C14H14N4O4 (P-1): calculated and measured properties

Volume: calculated: vdW-DF3-opt2 8.982 Å³/atom; PET-OMAD-S+D3(BJ) (machine-learned potential) 8.872 Å³/atom; HSE06+D3 9.442 Å³/atom; r2SCAN+D3(BJ) 9.147 Å³/atom; HSE06+D3(BJ) 9.523 Å³/atom; PET-MAD-S 1.6+D3(BJ) (machine-learned potential) 9.231 Å³/atom; rVV10 9.213 Å³/atom; r2SCAN+rVV10 9.019 Å³/atom | measured: 9.93 Å³/atom (298 K, diffraction)